Calculated properties

[PBEsol] BiInS3Se2Sn2 [Cm]: volume per atom = 26.0 Å³ per atom
[r2SCAN] W2CoPt2Si4 [P3m1]: volume per atom = 15.7 Å³ per atom
[r2SCAN] UFe4Si4 [I4/m], +1.2% biaxial strain in the (001) plane (remark: not the ground state; doubtful): volume per atom = 14.6 Å³ per atom
[MACE-MPA-0 (machine-learned potential)] Ca3NSb2Sc [Immm], +1% [010] uniaxial strain: volume per atom = 24.7 Å³ per atom
[LDA] Zr3SSe5 [Cm]: volume per atom = 23.0 Å³ per atom
[LDA] Al2Au2C3 [R3m]: volume per atom = 12.9 Å³ per atom
[PBEsol] CuNb2TaW4 [R-3m]: volume per atom = 15.9 Å³ per atom
[PET-OMat-S (machine-learned potential)] Th3P4-type Hf3N4: volume per atom = 10.8 Å³ per atom [measured: volume 10.75 Å³/atom (diffraction)]